Computed values

BiLiS$_2$ (No. 141) by HSE06+D3 -> volume per atom 20 Å³ per atom
CuK$_5$Sb$_2$ (No. 166) by DFT (r2SCAN) -> volume per atom 36 Å³ per atom
MoLiCs$_2$Cl$_6$ (No. 164) by r2SCAN+U+rVV10 -> volume per atom 27 Å³ per atom
Cs$_3$Sb$_7$ (No. 160) by r2SCAN+rVV10 -> volume per atom 49 Å³ per atom
MnLi$_4$O$_3$ (No. 44) by DFT (r2SCAN) -> volume per atom 10 Å³ per atom
Ti$_2$MnCl$_6$ (No. 162) by r2SCAN+U -> volume per atom 24 Å³ per atom
Cr$_4$La$_3$O$_{12}$ (No. 47) by DFT (PBE) -> volume per atom 12 Å³ per atom
lithium monosilicide (No. 141) by DFT (r2SCAN) -> volume per atom 14 Å³ per atom; vs lab value: LiSi (I41/a): volume = 15.70 Å³/atom (293 K, diffraction)